Calculated properties

| Compound | Symmetry | Method | Remark | Formation energy from the elements [eV atom⁻¹] | expt. |
|---|---|---|---|---|---|
| MgCdAs2O7 | C2, monoclinic | MACE-MPA-0 (machine-learned potential) | - | -1.68 | - |
| Fe2PtNi9 | P4/mmm | LDA | doubtful: it includes the strain energy of another functional's geometry | 0.00 | - |
| NbMoS3Se | P3m1, trigonal | PET-OMat-S (machine-learned potential) | doubtful: it includes the strain energy of another functional's geometry | -0.85 | - |
| PdPtGe | Amm2 | LAK | doubtful: it includes the strain energy of another functional's geometry | -0.41 | - |
| InAl2Sb3 | P3m1, trigonal | PET-OMAD-S (machine-learned potential) | - | -0.09 | - |
| Hg5S3Se2 | R3m, rhombohedral | PBEsol | - | -0.18 | - |
| LiTaO3 | Cmcm, orthorhombic | TPSS | doubtful: it includes the strain energy of another functional's geometry | -2.53 | LiTaO3 (rhombohedral, R3c): formation enthalpy -1416 kJ/mol (powder, 298 K, oxide melt solution calorimetry with thermochemical cycle) |
| PbMg5S2Se4 | Cm, monoclinic | r2SCAN+rVV10 | doubtful: it includes the strain energy of another functional's geometry | -1.32 | - |
| FeNi3GaAl3 | P4mm | WC | - | -0.50 | - |
| In4PAsSb2 | I-4, tetragonal | PBE+D3(BJ) | - | -0.11 | - |
| Hf2MoN3 | P-3m1, trigonal | PET-OMAD-S (machine-learned potential) | - | -1.39 | - |
| Cd3Ag3AsP2 | P-6 | PBE | doubtful: it includes the strain energy of another functional's geometry | 0.12 | - |